DFT results

## CaBe2Ge2-type YIr2Si2
DFT-PBEsol results
volume: 16.4 A^3/atom
measured: volume 16.12 Å³/atom (293 K, diffraction)

## CsCl-type TiBe
DFT-r2SCAN results
volume: 12.6 A^3/atom

## HfO2: monoclinic HfO2 with 1 C and 2 F added, structure 7cd82e
PBEsol results
E − E_start: -0.67 eV

## Ge1 Pt1 Zr1 in F-43m
DFT-r2SCAN results
net magnetic moment μ: 0.00 μB/atom